DFT results

| Crystal | Symmetry | Case | Functional | Remark | Highest-frequency Γ mode without LO–TO splitting [cm-1] | experiment |
|---|---|---|---|---|---|---|
| Au2 Sc1 Sn1 | I4/mmm | - | PBEsol | without LO-TO splitting | 170 | - |
| Pt1 Ta5 | Cmmm | using the V5Pt cell parameters | PBEsol | without LO-TO splitting | 282 | - |
| scheelite-type YVO4 | - | - | HSE06 | without LO-TO splitting | 876 | highest zone-centre phonon = 829 cm⁻¹ (Raman) |
| Au1 Ge2 Zr1 | P4/nmm | using the ZrCuGe2 cell parameters | HSE12s | without LO-TO splitting | 262 | - |
| Pt1 Te1 | R3m | - | r²SCAN | without LO-TO splitting | 193 | Pt1 Te1 (R-3m): highest zone-centre phonon = 185.1 cm⁻¹ (film, Raman) |
| Hf1 La1 O6 Ta1 | P4_2nm | - | PBEsol | without LO-TO splitting | 804 | - |
| B8 Mg1 Ta3 | P6/mmm | - | PET-OMat-S (machine-learned potential) | without LO-TO splitting | 826 | - |
| NaHBrI | Pm | - | PBEsol | without LO-TO splitting | 1509 | - |
| Ga1 O4 Ta1 | Cmmm | - | LDA | without LO-TO splitting | 846 | - |
| Hg2Zn3S2Se3 | R3m | on the lattice of Cd2Zn3S2Se3 | PBEsol | without LO-TO splitting | 323 | - |
| ZnIn2SnO6 | R3 | - | PBEsol+D3 | without LO-TO splitting | 608 | - |
| Be3 Hg1 S3 Se1 | R3m | - | PBEsol | without LO-TO splitting | 618 | - |
| C3 Mg2 | Pnnm | biaxial ε∥ = -1.2%, (001) plane | PBEsol | without LO-TO splitting | 1758 | - |
| Bi1 S2 Sc1 | C2/c | uniaxial ε_[010] = -2.4%, ε⊥ = 0 | MACE-MPA-0 (machine-learned potential) | without LO-TO splitting | 339 | - |
| ferroelectric orthorhombic HfO2 | - | -2% axial strain in the [010] direction | PBEsol | without LO-TO splitting | 752 | unstrained HfO2 (P21/c): highest zone-centre phonon = 773 cm⁻¹ (Raman scattering) |
| Ge2 S1 Sn1 Te2 | P3m1 | - | PET-OMAD-S (machine-learned potential) | without LO-TO splitting | 200 | - |